monoclinic HfPdS<sub>4</sub> [P2/m] was studied in LAK (remark: doubtful: it includes the strain energy of another functional's geometry), where its energy of formation equals -0.96 eV/atom. Within MACE-MPA-0 (machine-learned potential), AlTaO4 [I41md] is found to have an energy of formation of -3.07 eV/atom. rhombohedral In<sub>6</sub>GaPAs<sub>6</sub> [R3m] was studied in revTPSS (remark: doubtful: it includes the strain energy of another functional's geometry), where its energy of formation equals -0.17 eV/atom. Within DFT (PBEsol), hexagonal Mn<sub>2</sub>CoCuGe<sub>2</sub> [P-6m2] is found to have an energy of formation of -0.09 eV/atom. Within PBE+D3(BJ), rhombohedral GaS (gallium(II) sulfide) [R-3m] is found to have an energy of formation of -0.73 eV/atom. In experiments on GaS (P63/mmc), the formation enthalpy is -210 kJ/mol (298 K, thermochemical tables). tetragonal KAlF<sub>4</sub> (potassium tetrafluoroaluminate) [I-4m2] was studied in DFT (PBE), where its energy of formation equals -3.26 eV/atom. Within MACE-MPA-0 (machine-learned potential), rhombohedral B<sub>2</sub>NAs [R3m] is found to have an energy of formation of 0.06 eV/atom. Within MACE-MPA-0 (machine-learned potential), Pb3SeTe2 [C2/c] is found to have an energy of formation of -0.47 eV/atom. Ge3Si3N8 [C2] was studied in LAK (remark: doubtful: it includes the strain energy of another functional's geometry), where its energy of formation equals -0.63 eV/atom. Within DFT (PBEsol), monoclinic RuPtNi<sub>2</sub>Ge<sub>4</sub> [Pm] is found to have an energy of formation of -0.38 eV/atom. Within PET-OMat-S (machine-learned potential), CoPt2Cu [P-6m2] is found to have an energy of formation of -0.09 eV/atom. CsRbZrF6 [P-3m1] (P-3m1 order with 100% unlike pairs) was studied in AM05 (remark: doubtful: it includes the strain energy of another functional's geometry), where its energy of formation equals -3.34 eV/atom. rhombohedral InGaSeTe [R3m] was studied in PBE+D3(BJ), where its energy of formation equals -0.34 eV/atom. Within DFT-LDA, cubic AuO<sub>2</sub> (gold dioxide) [Fm-3m] is found to have an energy of formation of 0.24 eV/atom. orthorhombic SbBN<sub>2</sub> [Cmm2] was studied in optB88-vdW, where its energy of formation equals 0.35 eV/atom. trigonal Ru<sub>4</sub>Pt [P-3m1] was studied in LAK (remark: doubtful: it includes the strain energy of another functional's geometry), where its energy of formation equals 0.00 eV/atom. orthorhombic Ge<sub>2</sub>BiSb<sub>3</sub>Te<sub>8</sub> [C222] was studied in DFT (PBE), where its energy of formation equals -0.02 eV/atom. Within r²SCAN+rVV10, triclinic Re<sub>2</sub>Se<sub>4</sub>Cl<sub>5</sub> [P1] is found to have an energy of formation of -0.45 eV/atom. Within vdW-DF2, half-Heusler yttrium platinum bismuthide is found to have an energy of formation of -1.00 eV/atom. Within PBE+U, rhombohedral SrEu<sub>2</sub>Au<sub>2</sub> [R-3] is found to have an energy of formation of -0.67 eV/atom. hexagonal La<sub>2</sub>LuAlO<sub>6</sub> [P-6m2] was studied in AM05 (remark: doubtful: it includes the strain energy of another functional's geometry), where its energy of formation equals -3.38 eV/atom. Within PET-OMAD-S (machine-learned potential), rhombohedral SbAlP<sub>2</sub> [R3m] is found to have an energy of formation of -0.04 eV/atom. GeSi2C3 [P3m1] was studied in optB88-vdW (remark: doubtful: it includes the strain energy of another functional's geometry), where its energy of formation equals 0.59 eV/atom. Hf2ZrC3 [P-3m1] was studied in DFT (PBEsol), where its energy of formation equals -1.00 eV/atom. hexagonal WPCl [P-6m2] was studied in PBE+D3(BJ), where its energy of formation equals 0.01 eV/atom. tetragonal Ba<sub>2</sub>FeNiO<sub>6</sub> [P4/mmm] was studied in SCAN (remark: doubtful: it includes the strain energy of another functional's geometry), where its energy of formation equals -1.99 eV/atom. Within DFT (r2SCAN), hexagonal K<sub>5</sub>CuS<sub>3</sub> [P-62m] is found to have an energy of formation of -1.00 eV/atom. Within DFT (PBEsol), trigonal CdCuO<sub>2</sub> [P3m1] is found to have an energy of formation of -0.71 eV/atom. Within DFT (PBEsol), Sc2GaAlO6 [P-6m2] is found to have an energy of formation of -3.06 eV/atom. tetragonal BaIn<sub>4</sub>Si<sub>3</sub> [P4/mmm] was studied in revPBE, where its energy of formation equals -0.01 eV/atom. orthorhombic Sr<sub>4</sub>BiSb [Cmcm] was studied in PBE+D3(BJ), where its energy of formation equals -0.83 eV/atom. tetragonal Ga<sub>5</sub>AsSb<sub>4</sub> [P4/mmm] was studied in DFT-LDA, where its energy of formation equals 0.13 eV/atom.